Calculated properties

## ScAt3 [Cmcm]
r2SCAN+D3(BJ) results
remark: without LO-TO splitting
highest zone-center phonon frequency: 223 cm⁻¹

## D022 Ni3Mo [I4/mmm, #139]
r2SCAN results
volume: 11.6 Å³ per atom
experiment: Ni3Mo (Pmmn): volume = 11.90 Å³/atom (diffraction)

## MnSrCs2Br6 [Fm-3m, #225]
PBEsol results
hole mass (harmonic mean over directions): 0.915 m_e
shear modulus (Hill average): 10.70 GPa
Young's modulus (Hill average): 28.03 GPa
elastic constant C11: 47.85 GPa
elastic constant C12: 12.77 GPa
elastic constant C44: 7.60 GPa

## GaIn3La4 [R-3m, #166]
PBEsol results
volume: 28.5 Å³ per atom

## La2Mn2O3Te2 [I4/mmm], -0.8% biaxial strain in the (100) plane
HSE06 results
calculated smallest direct gap: 2.420 eV
energy relative to the unstrained cell: 1.039 meV/atom
mean in-plane stress, positive in tension: -1.042 GPa

## Cd2SrRb2S4 [C2/m, #12]
r2SCAN+D3(BJ)-ATM results
remark: doubtful: it includes the strain energy of another functional's geometry
formation energy: -1.45 eV per atom

## Nb3TiC2N2 [Pmm2]
r2SCAN+SOC results
remark: doubtful: it includes the strain energy of another functional's geometry
formation energy: -1.08 eV per atom

## palladium(II) selenide (PdSe) [P42/mmc, #131], under 3 GPa
PBEsol results
calculated band gap: 0.00 eV
experiment: PdSe (P42/m) at ambient pressure: band gap = 0.2 eV (thermal gap)

## Au3PdTi2 [P4mm, #99]
r2SCAN results
remark: without LO-TO splitting
highest zone-center phonon frequency: 262 cm⁻¹

## SrAu2Zn2 [Fmmm]
r2SCAN+rVV10 results
calculated band gap: 0.00 eV

## NbTaSSe3 [P3m1, #156]
rVV10 results
volume: 22.3 Å³ per atom

## RbCsH4As2 [Pm, #6]
HSE06 results
calculated smallest direct gap: 2.370 eV
hole mass (harmonic mean over directions): 0.636 m_e

## ScRbTe2 [P63/mmc, #194]
r2SCAN+D3(BJ) results
remark: without LO-TO splitting
highest zone-center phonon frequency: 251 cm⁻¹

## Ge2SSe [I41/amd, #141], under 2 GPa
HSE06 results
remark: without LO-TO splitting
highest zone-center phonon frequency: 199 cm⁻¹

## Li2Al2Se3Te [C2]
r2SCAN results
lowest optical phonon at the zone centre (negative if imaginary): 72.15 cm⁻¹
mean electronic relative permittivity: 4.865
long-wavelength refractive index (mean over directions): 2.206

## CuYBaS3 [Cmcm, #63]
r2SCAN results
lowest optical phonon at the zone centre (negative if imaginary): 62.40 cm⁻¹
mean electronic relative permittivity: 6.028
long-wavelength refractive index (mean over directions): 2.455